{"compound": "CaSnSSe", "space_group": "No. 25", "method": "TASK", "average electron effective mass [mₑ]": 0.21}
{"compound": "HfTaMo₂", "space_group": "No. 225", "method": "HSE06 hybrid DFT", "remark": "doubtful: it includes the strain energy of another functional's geometry", "E_f [eV/atom]": -0.01}
{"compound": "Nb₂C", "space_group": "No. 164", "system": "-2.4% [0001] uniaxial strain", "method": "WC", "electronic density of states near the Fermi level (within about 0.2 eV) [states/eV per atom]": 0.521, "average electron speed at the Fermi level [10⁵ m/s]": 3.110}
{"compound": "Cs₂TaOI₄Br", "space_group": "No. 107", "method": "r2SCAN meta-GGA", "remark": "doubtful", "average electron effective mass [mₑ]": 0.97}
{"compound": "BaBiO₂I", "space_group": "No. 63", "method": "HSE06 hybrid DFT", "E_f [eV/atom]": -1.90}
{"compound": "ZrZnIn₂", "space_group": "No. 123", "method": "r2SCAN meta-GGA", "volume per atom [A^3/atom]": 20.0}
{"compound": "ScZnAlO4", "space_group": "R3m", "system": "+1.2% uniaxial strain along [0001]", "method": "rigid-ion Morse (force field)", "energy relative to the unstrained structure [meV/atom]": 0.886, "uniaxial stress (+ tensile, − compressive) [GPa]": 2.266}
{"compound": "Cs₂PtI₂Br₂", "space_group": "No. 25", "method": "HSE06 hybrid DFT", "E_f [eV/atom]": -1.30}
{"compound": "C38-type MnAlGe", "system": "-1% [001] uniaxial strain", "method": "DFT (PBEsol)", "magnetization M [Bohr magnetons per atom]": 0.58, "experimental value": "MnAlGe (P4/nmm): net moment 0.567 μB/atom (extrapolated to 0 K, by magnetisation measurements, on a single crystal)"}
{"compound": "SnBr2", "space_group": "C2/m", "method": "mTASK", "theoretical band gap Eg [eV]": 3.13, "experimental value": "SnBr2 (Pnma): band gap 3.4 eV"}
{"compound": "TlAlPAs", "space_group": "R3m", "method": "HSE06 hybrid DFT", "E_f [eV/atom]": -0.23}
{"compound": "Rb₃Ag₃Sb₂", "space_group": "No. 166", "method": "PBEsol+D3", "reciprocal of the direction-averaged inverse hole effective mass [mₑ]": 0.678}
{"compound": "SnGe", "space_group": "Cm", "method": "DFT (PBEsol)", "remark": "doubtful: it relaxed to a cell whose proportions differ from the given one's by over 8%", "volume per atom [A^3/atom]": 28.5}
{"compound": "Ti₂Si₅C₇", "space_group": "No. 160", "method": "B3LYP", "remark": "without LO-TO splitting", "highest optical phonon frequency at Γ [cm⁻¹]": 904}
{"compound": "IrRuGe", "space_group": "No. 189", "method": "TM", "electronic density of states near the Fermi level (within about 0.2 eV) [states/eV per atom]": 1.059}
{"compound": "CrAlS₃", "space_group": "No. 36", "system": "using the CrAlSe₃ cell parameters", "method": "r2SCAN meta-GGA", "largest local magnetic moment (spin contribution) [Bohr magnetons]": 3.005}
{"compound": "Sc₄CSeS₂", "space_group": "No. 10", "method": "DFT (PBEsol)", "remark": "without LO-TO splitting", "highest optical phonon frequency at Γ [cm⁻¹]": 461}
{"compound": "LaZr₅Al₄", "space_group": "No. 123", "method": "mBEEF", "electronic density of states near the Fermi level (within about 0.2 eV) [states/eV per atom]": 0.722}
{"compound": "RbAgPtF₆", "space_group": "No. 149", "method": "DFT-LDA", "theoretical band gap Eg [eV]": 1.99}
{"compound": "CdZnSeTe", "space_group": "No. 156", "system": "(0001) biaxial strain, ε∥ = -4.5%, ε⊥ = 0", "method": "HSE06 hybrid DFT", "remark": "without LO-TO splitting", "highest optical phonon frequency at Γ [cm⁻¹]": 245}
{"compound": "MgAlGaSnAs₄", "space_group": "No. 82", "system": "pressurized to 1 GPa", "method": "r2SCAN meta-GGA", "volume per atom [A^3/atom]": 24.7}
{"compound": "MgAg₄Zn₂Ga", "space_group": "No. 123", "system": "using the MgPd₄Zn₂Ga cell parameters", "method": "r2SCAN meta-GGA", "electronic density of states near the Fermi level (within about 0.2 eV) [states/eV per atom]": 0.220}
{"compound": "RbBaHgAs", "space_group": "No. 216", "method": "r2SCAN meta-GGA", "E_f [eV/atom]": -0.73}
{"compound": "InSbSSe₂", "space_group": "No. 156", "system": "[11-20]–[1-100] shear strain: +3%", "method": "DD-RSH-CAM", "theoretical min. direct gap [eV]": 0.867}
{"compound": "PbSe₂", "space_group": "No. 140", "system": "pressurized to 0.5 GPa", "method": "GFN1-xTB (tight binding)", "volume per atom [A^3/atom]": 23.2}
{"compound": "La₂LuScO₆", "space_group": "No. 187", "method": "DFT (PBEsol)", "εs": 18.0}
{"compound": "moissanite-6H (SiC)", "system": "+0.8% isotropic strain within the (0001) plane", "method": "evGW0@PBEsol", "theoretical min. direct gap [eV]": 4.150, "experimental value": "unstrained SiC (3C, F-43m): smallest direct gap 6.0 eV (298 K)"}
{"compound": "FeSi-type MnSi", "system": "+0.75% isotropic strain within the (001) plane", "method": "r2SCAN meta-GGA", "lowest optical phonon frequency at Γ (imaginary shown as negative) [cm⁻¹]": 188.8}
{"compound": "TiNbAs", "space_group": "No. 129", "method": "AM05", "electronic density of states near the Fermi level (within about 0.2 eV) [states/eV per atom]": 0.684}
{"compound": "Cd2Zn2Se3Te", "space_group": "R3m", "method": "PET-OMAD-S (machine-learned potential)", "compression modulus [GPa]": 53}
{"compound": "Be2Hg2ZnS5", "space_group": "I-4m2", "system": "-1.2% uniaxial strain along [110]", "method": "PET-MAD-S 1.6 (machine-learned potential)", "volume per atom [A^3/atom]": 19.5}
{"compound": "rhombohedral BaBiO₃", "system": "+2.25% isotropic strain within the (11-20) plane", "method": "HSE03", "remark": "doubtful: the cells may differ in a second way, such as a distortion that only some of them made, so their differences needn't come from the stated change", "theoretical min. direct gap [eV]": 1.603}